{"compound": "Sc3Ga5O12", "space_group": "Ia-3d", "method": "r²SCAN, averaged at 300 K", "average effective mass of holes [mₑ]": 4.74}
{"compound": "AuLi₂Mg", "space_group": "#216", "method": "DFT-r2SCAN", "ΔEf [eV/atom]": -0.4}
{"compound": "B₂O₅Zn₂", "space_group": "#2", "method": "DFT-r2SCAN", "r2SCAN high-frequency relative permittivity": 3.24}
{"compound": "Ba₃Ge₃Ra₂", "space_group": "#108", "method": "DFT-r2SCAN", "cell volume per atom [Å³/atom]": 40}
{"compound": "AgI₂", "space_group": "#12", "method": "an independent-particle absorption spectrum (r²SCAN+rVV10, shifted to HSE06's gap)", "refractive-index anisotropy at 589 nm": 1.009, "n at 589 nm": 2.58, "calculated absorption onset offset E_onset − Eg [eV]": 0.60}
{"compound": "chalcopyrite As₂GeMg", "method": "DFT-HSE06", "ΔEf [eV/atom]": -0.3}
{"compound": "BiOTh", "space_group": "#129", "method": "the learned potential PET-MAD, at its own relaxed structure and not DFT's", "mean atomic volume of the MLFF-optimized structure [Å³/atom]": 22.15, "formation energy from a machine learning potential at its own optimized geometries [eV/atom]": -2.365, "ML-potential decomposition energy (negative if stable, all structures relaxed with the same potential) [meV atom⁻¹]": 30}
{"compound": "Hf₃Ni₂Sb₃Tc", "space_group": "#119", "method": "DFT-r2SCAN", "theoretical density [g/cc]": 10.50, "E_coh [eV/atom]": 5.30, "N(EF) [per eV per atom]": 0.138}
{"compound": "InNaSnTe₄", "space_group": "#82", "method": "DFT-PBEsol", "cell volume per atom [Å³/atom]": 37}
{"compound": "CoH₆LiSr₂", "space_group": "#225", "method": "r²SCAN+rVV10", "site magnetic moment (max.) [μ_B]": 1.50, "net magnetization [T]": 0.00, "energy gain of the FM state over the most stable alternative spin configuration [meV per magnetic atom]": -49}
{"compound": "Ba2CdAs2", "space_group": "Cmc21", "method": "r²SCAN+rVV10", "cell volume per atom [Å³/atom]": 32, "experiment": "volume = 32.18 Å³/atom (150 K, diffraction)"}
{"compound": "CuGeY", "space_group": "#194", "method": "DFT-r2SCAN", "theoretical density [g/cc]": 6.51, "E_hull (compound itself excluded from the hull) [meV atom⁻¹]": -60, "E_coh [eV/atom]": 4.73, "N(EF) [per eV per atom]": 0.31}
{"compound": "CaLuNi2As2", "space_group": "P63/mmc", "method": "r²SCAN, for the best-conducting or the mean polarisation", "lowest plasmon energy for the most conductive or the average polarisation [eV]": 15.92}
{"compound": "CoF3", "space_group": "R-3c", "method": "DFT-r2SCAN", "theoretical density [g/cc]": 4.00, "E_hull (compound itself excluded from the hull) [meV atom⁻¹]": -120, "E_coh [eV/atom]": 4.00, "experiment": "density = 3.88 g/cm³ (hexagonal), cohesive energy = 3.77 eV per atom (heats of formation)"}
{"compound": "I₄PbSn", "space_group": "#11", "system": "temperature: 300, doping: 20", "method": "scattering in proportion to the density of states in r²SCAN", "S (n-type, 10²⁰ cm⁻³, 300 K, τ ∝ 1/DOS) [μV/K]": -143, "thermoelectric power for 10²⁰ holes/cm³ at room temperature in the DOS scattering model [μV/K]": 122}
{"compound": "LuS₂Y", "space_group": "#166", "method": "DFT-r2SCAN", "magnetic moment [μ_B/atom]": 0.0}